Calculated properties

With r²SCAN, we obtain for Nb5Sn3Ge (P63/mcm, no. 193) a ΔHf of -0.24 eV atom⁻¹.
Calculations on Si: the Si(001) surface with 2 Br and 2 Si added, structure 284c95 with PBEsol yield an energy relative to the initial configuration of -1.63 eV.
Calculations on Rb2CuHS2 (P21/m, no. 11) with r2SCAN+rVV10 yield a magnetic moment per atom of 0.00 Bohr magnetons per atom.
Calculations on La3Cu4Ge4 (Immm) with r²SCAN yield a ΔHf of -0.64 eV atom⁻¹.
With r2SCAN+rVV10, we obtain for K2Yb5Si12 (P-4m2, no. 115) a magnetic moment per atom of 0.00 Bohr magnetons per atom.
Calculations on B2 LuRh with GGA-PBE yield a magnetic moment per atom of 0.00 Bohr magnetons per atom.
With r²SCAN, we obtain for the O self-interstitial in Cs8Sb2O9 (P-1, no. 2) a binding energy (BE) of one additional O atom of 1.22 eV, a relaxation volume of one O interstitial of 7.4 Å3 and a net cell magnetic moment change ΔM for one added O atom of 0.00 μ_B.
With r2SCAN+rVV10, we obtain for the (010) surface of ZnAl3As3I2 (C2221) a semilocal IP of 5.43 eV and a CBM depth below vacuum (semi-local functional) of 3.24 eV.
Calculations on SrBiO2Cl (Cmcm, no. 63) with HSE yield a calculated E_gap of 4.51 eV. When it is measured, the band gap is 3.5 eV (powder).
Calculations on SmZnPO (R-3m, no. 166) with r²SCAN yield an elongation of the equilibrium crystal habit of 1, a flatness of the minimum-surface-energy crystal shape of 1.36, a percentage of total facet area from the dominant form in the equilibrium morphology of 68 %, an area-averaged γ of the equilibrium crystal shape (ECS) of 0.64 J m-2, a formation energy at a particle size of 5 nm of -1.966 eV atom⁻¹ and a sphericity of the equilibrium crystal shape of 0.83.
Calculations on diindium pentatelluride(I) with r2SCAN+rVV10 yield a D_calc of 5.86 g/cm³, an energy above the convex hull of competing phases of -12 meV atom⁻¹ and a cohesion energy of 2.83 eV atom⁻¹.
With a learned potential, on a structure that the potential relaxed and DFT didn't, we obtain for KNiAs (Pnma, no. 62) a mean atomic volume of the structure optimised with a machine-learned potential and not with DFT of 24.71 Å³/atom, an energy of formation ΔEf from a machine-learned interatomic potential at the geometry optimized with that potential rather than DFT of -0.389 eV atom⁻¹ and a MLP-predicted formation energy with respect to competing phases for a structure relaxed by the MLP only, without DFT of 35 meV atom⁻¹.
With r2SCAN+U ΔSCF estimate, we obtain for demartinite (potassium silicofluoride) (site: K1) an estimated energy gap from the Eu²⁺ 5d level to the bottom of the conduction band of 0.66 eV.
Calculations on thallium oxychloride (Aem2, no. 39) with r2SCAN+rVV10 yield a calculated E_gap of 1.07 eV.
Calculations on PtSi51 (P1) with r²SCAN yield a volume of 20.1 Å³/atom.
With HSE06+D3, we obtain for TlScSe2 (R-3m) a magnetic moment per atom of 0.00 Bohr magnetons per atom.